At the r2SCAN+rVV10 level, KBiTiO4 (P21/c) shows an average volume per atom of 14 Å^3/atom.
According to DFT-HSE06, calcium tungstate (CaWO4) (I4_1/a, no. 88) has an average volume per atom of 13 Å^3/atom. As measured, it has a volume of 13.03 Å³/atom (diffraction).